DFT results

compound & space group & case & theory & result & experimental value \\
\hline
SrNiGe & Pnma & - & r²SCAN & cell volume per atom 23 Å³/atom & volume = 22.71 Å³/atom (293 K, diffraction) \\
ZrNiPb & F-43m & species: O2 & r2SCAN+rVV10 & energy released on O2 uptake 10.02 eV per molecule; O2 uptake by weight in the first reaction step 6.0 % & - \\
Cd3ZnSe4 & P-43m & neutral Zn vacancy, Zn-rich & r²SCAN & E_form 3.9 eV & - \\
Hf2AsTe2 & No. 166 & - & r2SCAN+rVV10 & G 28 GPa; Young's modulus E 70 GPa & - \\